Computed values

Experimentally, C10H14O4Pt (P-1) at ambient pressure has a volume of 9.54 Å³/atom (200 K, diffraction). At the rVV10 level, C10H14O4Pt (P-1) (at 1.5 GPa) shows a volume per atom of 8.5 Å^3/atom.
At the DFT (r2SCAN) level, AuPd2CoSn2 (P3m1) shows a density of electronic states g(E) within roughly 0.2 eV on either side of the Fermi level of 0.561 states/eV per atom.
According to DFT-PBEsol, SrCoNi4 (P-6m2) (on the lattice of SrPtNi4) has a density of electronic states g(E) within roughly 0.2 eV on either side of the Fermi level of 1.490 states/eV per atom, a degree of spin polarisation around EF of -75.90 % and a maximum spin magnetic moment on a single atom of 1.724 Bohr magnetons.
According to N12, YZnAl (Imm2) (on the lattice of YZnGa) has a density of electronic states g(E) within roughly 0.2 eV on either side of the Fermi level of 0.650 states/eV per atom.
According to SevenNet-0+D3(BJ) (machine-learned potential), NaCuIn2Se4 (Fmm2) has a volume per atom of 27.1 Å^3/atom.
At the DFT (r2SCAN) level, Mg2ScN (R-3m) shows an enthalpy of formation of -0.38 eV/atom.
At the DFT (LDA) level, RuN3O3I (P63mc) shows a calculated band gap of 0.88 eV.
At the hybrid DFT (HSE06) level, Au8In3Sn (R3m) shows a density of electronic states g(E) within roughly 0.4 eV on either side of the Fermi level of 0.323 states/eV per atom.
At the rigid-ion Morse (force field) level, Mg2GeSiO6 (Cc) (remark: doubtful: this method may have relaxed the cell to another structure than the given one) shows a volume per atom of 11.6 Å^3/atom.
According to DFT (r2SCAN), Sr2Bi2O7 (C2/m) (on the lattice of Ba2Bi2O7) has a median energy of optical excitations of 5.221 eV.
According to EAM (force field), Fe4Co3Ni (Pmmm) has a volume per atom of 11.4 Å^3/atom.
According to HSE06+D3, Ga4Al4Se7S (P3m1) (at 3 GPa) has a volume per atom of 22.6 Å^3/atom.